DFT-PBEsol predicts that ZnCdSSe [Pmm2] (-1% biaxial strain in the (010) plane) has an energy relative to the unstrained cell of 1.648 meV/atom and a mean in-plane stress, positive in tension of -1.040 GPa. DFT-r2SCAN predicts that 2H-carborundum (+1.5% biaxial strain in the (0001) plane) has a mean electron effective mass of 0.35 electron masses. Measurements on unstrained SiC (α, P63mc) find an electron mass of 0.6 m_e (averaged effective mass). MACE-MPA-0+D3(BJ) (machine-learned potential) predicts that titanium(IV) oxide (TiO2) [P42/nmc] (at 2 GPa) has a lowest optical phonon at the zone centre (negative if imaginary) of -54.94 cm⁻¹. PET-OMat-S (machine-learned potential) gives TaNbW2O8 [Cmm2] (+1% biaxial strain in the (010) plane) (remark: doubtful: it relaxed to a cell whose proportions differ from the given one's by over 8%) a volume of 13 Å³ per atom. DFT-PBE predicts that Co4SiP8 [I41/a] has a net magnetic moment of 0.0 μB per atom. DFT-PBEsol predicts that NbTaLiKO6 [R3] has a hole mass (harmonic mean over directions) of 1.551 m_e. PBE+D3(BJ) gives 1T-MnO2 [P-3m1] a largest spin moment on one atom of 2.850 μB and an energy relative to the Pnma structure of 40.78 meV/atom. Experimentally, MnO2 (rutile, P42/mnm) has an ordered moment of 2.34 μB (for Mn, neutron scattering). LDA (VWN) predicts that ordered Sc0.75In0.25N [C2/m] (+1% biaxial strain in the (001) plane) has a calculated smallest direct gap of 1.353 eV. RPBE gives CSi3 [Imm2] a volume of 15 Å³ per atom. EAM (force field) predicts that PtW2 [Fm-3m] (on the lattice of W2Ni) (remark: without LO-TO splitting) has a highest zone-center phonon frequency of 190 cm⁻¹. DFT-HSE06 gives zirconium(IV) selenide (ZrSe2) [Pa-3] a calculated smallest direct gap of 0.518 eV. Experimentally, ZrSe2 (P-3m1) has a smallest direct gap of 1.61 eV. SevenNet-0 (machine-learned potential) gives Pt2CoFe [Pmmm] a lowest optical phonon at the zone centre (negative if imaginary) of 74.67 cm⁻¹. PBE+D3(BJ) predicts that MoSSe [P3m1] has a volume of 18 Å³ per atom. DFT-PBE gives Al3AsSb2 [P3m1] (-1.5% biaxial strain in the (11-20) plane) an energy relative to the unstrained cell of 4.600 meV/atom and a mean in-plane stress, positive in tension of -1.749 GPa. DFT-PBE predicts that Pb3Sn2Si3 [Pm] (-0.8% biaxial strain in the (001) plane) has a longest distance from Si to its first shell of neighbours of 2.773 Å and a strain normal to the (001) plane of 0.816 %. PBE+D3(BJ) predicts that InSbSe2Te [R3m] has an elastic constant C44 of 9.50 GPa. DFT-PBE predicts that R8 elemental silicon has a transverse speed of sound in a polycrystal of 4.992 km/s and an elastic Debye temperature of 622.8 K. Experiment gives Si (Fd-3m) a transverse speed of sound of 5.41 km/s and a Debye temperature of 645 K (single crystal, 280 K). DFT-PBE predicts that TiZrMg2O6 [P4/mmm] (at 5 GPa, started as Cmmm) has a volume of 12 Å³ per atom. DFT-PBEsol gives Cu4NiCo2Ir [P4/mmm] a volume of 11 Å³ per atom. DFT (LDA) predicts that Sr2HfZrO6 [Pmm2] has a mean electron effective mass of 0.57 electron masses. PET-OMat-S (machine-learned potential) gives Y2CuGa8 [P4/mmm] (remark: without LO-TO splitting) a highest zone-center phonon frequency of 210 cm⁻¹. revPBE predicts that GeSiCSn [Pmm2] has a density of states within about 0.2 eV of the Fermi level of 0.365 states/eV per atom and a mean Fermi velocity of 7.214 10⁵ m/s. DFT-PBEsol predicts that ordered AlP0.5As0.5 [R3m] has an elastic Debye temperature of 442.8 K. MS2 predicts that GaTiLa2O6 [P4/mmm] has a density of states within about 0.2 eV of the Fermi level of 0.272 states/eV per atom, a spin polarisation near the Fermi level of 61.58 % and a largest spin moment on one atom of 0.500 μB.